Task: estimate the r2SCAN result for tetragonal ordered Sn₀.₂₅Si₀.₇₅ (space group P4̄m2, No. 115).
Answer: calculated band gap 0.39 eV

Q: What does GW (G₀W₀@PBE) give for zinc-blende BP (space group F4̄3m, No. 216) (+1.5% equibiaxial strain in (110), other strain components zero)?
A: The calculated band gap is 1.85 eV.
When unstrained BP (F-43m) is measured, the band gap is 2.0 eV (300 K).

Q: What does PBEsol give for orthorhombic VTiSi₄ (space group F222, No. 22) (keeping the HfTiSi₄ lattice)?
A: The calculated band gap is 0.00 eV.

Q: What does PBE+rVV10L give for hexagonal YGa₂ (space group P6/mmm, No. 191)?
A: The calculated band gap is 0.00 eV.
In the lab, YGa2 (P6/mmm) shows a band gap of 0 eV (C32, a metal, no gap).

Task: estimate the r2SCAN result for trigonal B₂NP (space group P3m1, No. 156) ([11̄00] axis strained uniaxially by +0.8%).
Answer: calculated band gap 0.46 eV

Q: What does LDA give for CdCN2 (space group R-3m) (at 5 GPa)?
A: The calculated band gap is 2.14 eV.

Task: estimate the WC result for tetragonal HfNbN (space group P4/nmm, No. 129) (keeping the TaNbN lattice).
Answer: calculated band gap 0.00 eV

Q: What does HSE06@PBE give for defect chalcopyrite ZnGa₂S₄?
A: The calculated band gap is 3.53 eV.

Q: What does MS2 give for rock-salt ZrN (space group Fm-3m) (at 10 GPa)?
A: The calculated band gap is 0.00 eV.
In the lab, ZrN (Fm-3m) at ambient pressure shows a band gap of 0 eV (a metal, no gap).

Task: estimate the HSE06@PBE result for zinc-blende ZnS (space group F-43m) (-1% uniaxial strain along [110]).
Answer: calculated band gap 3.39 eV
When unstrained ZnS (F-43m) is measured, the band gap is 3.7 eV (295 K, optical transmission).

Q: What does PBE0 give for cubic Li₂Se (space group Fm3̄m, No. 225) (keeping the Li₂S lattice)?
A: The calculated band gap is 4.36 eV.

Q: What does PBE0 give for sinoite (Si₂N₂O)?
A: The calculated band gap is 7.28 eV.

Task: estimate the PBEsol result for tetragonal RuNbN (space group P4/nmm, No. 129).
Answer: calculated band gap 0.00 eV

Task: estimate the PBEsol result for tetragonal LaC2 (space group I4/mmm) (+2% biaxial strain in the (001) plane, other dimensions held).
Answer: calculated band gap 0.00 eV
Experimentally, unstrained LaC2 (tI6 (CaC2 type), I4/mmm) has a band gap of 0 eV (a metal, no gap).

Q: What does WC give for Rb (space group Im-3m)?
A: The calculated band gap is 0.00 eV.
Measurements on it find a band gap of 0 eV (a metal, no gap).

Task: estimate the r2SCAN result for tetragonal CdZn₂O₃ (space group I4̄m2, No. 119).
Answer: calculated band gap 0.54 eV

Q: What does HSE06+D3(BJ) give for rock-salt NaCl?
A: The calculated band gap is 6.56 eV.
Experimentally, it has a band gap of 8.4 eV (rocksalt, 80 K, direct, Γ15(3/2)-Γ1 interband threshold, optical absorption).

Q: What does r2SCAN+SOC give for rhombohedral In₂NSb (space group R3m, No. 160)?
A: The calculated band gap is 0.00 eV.

Q: What does GW (G₀W₀@PBE) give for HfPdSi (space group F-43m)?
A: The calculated band gap is 1.05 eV.

Q: What does PBE0@PBE give for rhombohedral CsYTe₂ (space group R3̄m, No. 166)?
A: The calculated band gap is 2.60 eV.

Q: What does HSE06@PBE give for cubic InP (space group F4̄3m, No. 216)?
A: The calculated band gap is 1.32 eV.
Measurements on InP (F-43m) find a band gap of 1.41 eV (zincblende, 0 K).

Task: estimate the GLLB-SC result for NaNCO (space group R3m) (+2% biaxial strain in the (0001) plane, other dimensions held).
Answer: calculated band gap 8.29 eV

Q: What does PBE0@PBE give for cubic C (space group Fd3̄m, No. 227) (-0.8% equibiaxial strain in (001))?
A: The calculated band gap is 5.82 eV.
When unstrained C (diamond, Fd-3m) is measured, the band gap is 5.3 eV (298 K).

Q: What does PBE give for orthorhombic CaCl2 (space group Pnnm)?
A: The calculated band gap is 5.40 eV.
In experiments on it, the band gap is 10.5 eV (single crystal, XPS and quantum yield).

Task: estimate the HSE06@PBE result for tetragonal B₂SbP (space group P4̄m2, No. 115).
Answer: calculated band gap 1.17 eV

Task: estimate the HSE06@PBE result for cubic K₃Bi (space group Fm3̄m, No. 225) (pressurized to 0.5 GPa).
Answer: calculated band gap 0.86 eV

Q: What does PBE0 give for ScN (space group P63mc) (on the lattice of GaN)?
A: The calculated band gap is 4.85 eV.
When unstrained ScN (Fm-3m) is measured, the band gap is 0.9 eV.

Q: What does HSE06@PBE give for CaC₂-I (space group I4/mmm, No. 139)?
A: The calculated band gap is 2.61 eV.

Q: What does PBE0 give for SiSn (space group P63mc) (+2.25% biaxial strain in the (0001) plane)?
A: The calculated band gap is 1.11 eV.

Q: What does PBE+D3(BJ) give for Ca2N (space group R-3m) (-1.5% biaxial strain in the (0001) plane)?
A: The calculated band gap is 0.00 eV.

Q: What does LDA give for trigonal YScAlN₃ (space group P3m1, No. 156)?
A: The calculated band gap is 0.16 eV.

Q: What does PBE give for cubic YNiSb (space group F4̄3m, No. 216)?
A: The calculated band gap is 0.31 eV.